Simulation summary

PBEsol gives Ba5Nb2Pd4 [P4/mmm] (wavelength: 633, thickness: 10) a minimum plasma energy over polarizations of 1.41 eV, a ratio of the second-largest to the largest principal plasma energy of 1, a reflectance (633 nm) of 57 %, a −ε$_{1}$/ε$_{2}$ at 633 nm of 0.40, a L* of 78 and an a* value of 2.
r²SCAN predicts that Cl$_{2}$CuNa [I4/mcm] (spin polarization neglected) has a heat of formation of -1.23 eV per atom.
r2SCAN, averaged at 300 K gives CdGe$_{2}$O$_{6}$Zn [R$\bar{3}$] an avg. m$_{h}$* of 4.69 m0.
r²SCAN predicts that AsBi$_{2}$S$_{2}$ [C2/m] has a m*$_{DOS}$,e of 0.80 m0, an effective electron mass m$_{n}$* in the direction of lowest mass of 0.10 m0, a largest principal value of the conduction-band effective mass tensor of 0.94 m0, a splitting between the lowest and next conduction bands at the conduction band minimum of 0.62 eV, a hole density-of-states effective mass of 0.32 m0 and a hole effective mass in the lightest direction of 0.20 m0.
r2SCAN+rVV10 predicts that Br$_{4}$I$_{2}$Rb$_{2}$Se [I4/m] has a volume of 34.9 Å^3/atom.
r2SCAN+rVV10 predicts that Y4Ni2RuI2 [P-3m1] has a free-carrier plasma frequency along the direction where it is highest of 2.62 eV and an intermediate-to-minimum plasma frequency ratio of 2.0.
r²SCAN predicts that LaRuGe [P4/nmm] has a ρ of 7.80 g/cm3, a signed distance to the hull of all other phases (positive above) of -23 meV atom⁻¹, a cohesive energy of the solid of 5.45 eV per atom and a DOS at E$_{F}$ of 0.81 per eV per atom.
HSE06 predicts that AsRbSr [P6$_{3}$/mmc] has a calculated E$_{g}$ (direct) of 1.36 eV.
HSE06 gives Li$_{3}$NbO$_{4}$ [C2] a volume of 9.2 Å^3/atom. When Li3NbO4 (C2/m) is measured, the volume is 9.48 Å³/atom (300 K, diffraction).
r²SCAN predicts that cubic Laves phase Be$_{2}$Cu has a ρ$_{ph}$(300 K) along the best-conducting direction (r2SCAN) of 4.78 μΩ-cm, a ρ$_{max}$/ρ$_{min}$ over crystal directions in r2SCAN of 1, a r2SCAN electron-phonon resistivity at 77 K in the Ziman approximation of 0.32 μΩ-cm, a temperature coefficient of the phonon-limited resistivity at 300 K in r2SCAN of 0.484 % per K, a Drude relaxation time at 300 K (r2SCAN) of 29.5 fs and an unscreened plasma frequency ω$_{p}$ from the r²SCAN functional of 5.89 eV.
vdW-DF-cx gives BiCl2F [Cm] a total magnetic moment per atom of 0.00 μB/atom.
r²SCAN gives delafossite AgAlO$_{2}$ [R$\bar{3}$m] a m*$_{DOS}$,e of 0.65 m0, an effective electron mass m$_{n}$* in the direction of lowest mass of 0.27 m0, a largest principal value of the conduction-band effective mass tensor of 1.06 m0, a hole density-of-states effective mass of 9.54 m0, a hole effective mass in the lightest direction of 1.32 m0 and a m$_{h}$* along the heaviest direction of 1.47 m0.